Simulation summary

With PBEsol, we obtain for CdZn2Se3 [I-4m2] (remark: without LO-TO splitting) a top optical phonon of 217 cm-1.

With LDA, we obtain for TiCoBi [F-43m] (remark: without LO-TO splitting) a top optical phonon of 243 cm-1.

With PBEsol, we obtain for NiCu2Al [F-43m] (remark: without LO-TO splitting) a top optical phonon of 315 cm-1.

Calculations on Cu3TaSe4 [P-43m] with PBEsol (remark: without LO-TO splitting) yield a top optical phonon of 279 cm-1.

Calculations on L11 PtCu with PET-MAD-S 1.6 (machine-learned potential) (remark: without LO-TO splitting) yield a top optical phonon of 244 cm-1.

Calculations on AlBN2 [P-4m2] with PET-OMAD-S (machine-learned potential) (remark: without LO-TO splitting) yield a top optical phonon of 920 cm-1.

With PBEsol, we obtain for fergusonite LaNbO4 (under an applied pressure of 4 GPa) (remark: without LO-TO splitting) a top optical phonon of 793 cm-1. In the lab, LaNbO4 (monoclinic fergusonite, C2/c) at ambient pressure shows a highest zone-centre phonon of 803.4 cm⁻¹ (powder, 300 K, Raman spectroscopy).

With PBEsol, we obtain for D022 VAl3 [I4/mmm] (ε = -2.4% along [110], all other strain components zero) (remark: without LO-TO splitting) a top optical phonon of 435 cm-1.

Calculations on HfMoC [P3m1] with r2SCAN (remark: without LO-TO splitting) yield a top optical phonon of 620 cm-1.

Calculations on CuIr [P-3m1] with PBEsol (remark: without LO-TO splitting) yield a top optical phonon of 250 cm-1.

With PBEsol, we obtain for alpha-LiAlO2 (remark: without LO-TO splitting) a top optical phonon of 714 cm-1.

Calculations on KMgBi [P4/nmm] with PBEsol (remark: without LO-TO splitting) yield a top optical phonon of 249 cm-1.

With PBEsol, we obtain for cubic CsK2Sb (under an applied pressure of 1.5 GPa) (remark: without LO-TO splitting) a top optical phonon of 122 cm-1.

Calculations on B2 TiOs [Pm-3m] with PET-OMAD-S (machine-learned potential) (remark: without LO-TO splitting) yield a top optical phonon of 224 cm-1.

Calculations on fluorite-type PtAl2 [Fm-3m] (at 3 GPa) with PBEsol (remark: without LO-TO splitting) yield a top optical phonon of 309 cm-1.

Calculations on RuRh [P-3m1] with PBEsol (remark: without LO-TO splitting) yield a top optical phonon of 277 cm-1.

Calculations on ordered Zn0.5Hg0.5Se0.5Te0.5 [R3m] with PBEsol (remark: without LO-TO splitting) yield a top optical phonon of 175 cm-1.

With GFN1-xTB (tight binding), we obtain for cubic InP [F-43m] (ε_[111] = -2%, uniaxial) (remark: without LO-TO splitting) a top optical phonon of 341 cm-1. In the lab, InP (F-43m) shows a highest zone-centre phonon of 304 cm⁻¹ (at room temperature, by Raman scattering, on a single crystal).

With SevenNet-0 (machine-learned potential), we obtain for TaW2MoC4 [Pmm2] (remark: without LO-TO splitting) a top optical phonon of 690 cm-1.

With PBEsol, we obtain for ordered Hf0.25Ti0.75C [P4/mmm] (remark: without LO-TO splitting) a top optical phonon of 696 cm-1.

Calculations on Ca2AsCl [R-3m] with PBEsol (remark: without LO-TO splitting) yield a top optical phonon of 237 cm-1.

With MACE-MPA-0 (machine-learned potential), we obtain for LiCd2P2 [I4/mmm] (remark: without LO-TO splitting) a top optical phonon of 294 cm-1.

Calculations on In2S3 [Cc] with PBEsol (remark: without LO-TO splitting) yield a top optical phonon of 333 cm-1. Experimentally, In2S3 (beta, I41/amd) has a highest zone-centre phonon of 368 cm⁻¹ (300 K, Raman).

With PBEsol, we obtain for GeSi2 [P3m1] (remark: without LO-TO splitting) a top optical phonon of 485 cm-1.

Calculations on CdCS3 [R-3c] with PBEsol (remark: without LO-TO splitting) yield a top optical phonon of 907 cm-1.

With PBEsol, we obtain for tetragonal BaO2 (-2.4% (001) biaxial strain) (remark: without LO-TO splitting) a top optical phonon of 914 cm-1. Measurements on unstrained BaO2 (I4/mmm) find a highest zone-centre phonon of 843 cm⁻¹ (powder, Raman).

Calculations on Rb2PtC2 [P-3m1] (+3% biaxial strain in the (0001) plane) with PBEsol (remark: without LO-TO splitting) yield a top optical phonon of 1780 cm-1. In experiments on unstrained Rb2PtC2 (P-3m1), the highest zone-centre phonon is 1833 cm⁻¹ (powder, Raman).

Calculations on Cu3Au-type PtCu3 (ε_[001] = +2.4%, uniaxial) with PBEsol (remark: without LO-TO splitting) yield a top optical phonon of 240 cm-1.

Calculations on InGaAlP3 [P3m1] with PET-OMAD-S (machine-learned potential) (remark: without LO-TO splitting) yield a top optical phonon of 428 cm-1.

With PBEsol, we obtain for anti-NiAs-type NbN (remark: without LO-TO splitting) a top optical phonon of 661 cm-1.

With PBEsol, we obtain for rock-salt RbF [Fm-3m] (remark: without LO-TO splitting) a top optical phonon of 147 cm-1. As measured, RbF (Fm-3m) has a highest zone-centre phonon of 156 cm⁻¹ (far-infrared reflection).

Calculations on rutile GeO2 [P42/mnm] ((001) in-plane biaxial strain of -3.6%, no out-of-plane cell relaxation) with PBE (remark: without LO-TO splitting) yield a top optical phonon of 854 cm-1. In experiments on unstrained GeO2 (rutile, P42/mnm), the highest zone-centre phonon is 870 cm⁻¹ (single crystal, B2g, Raman).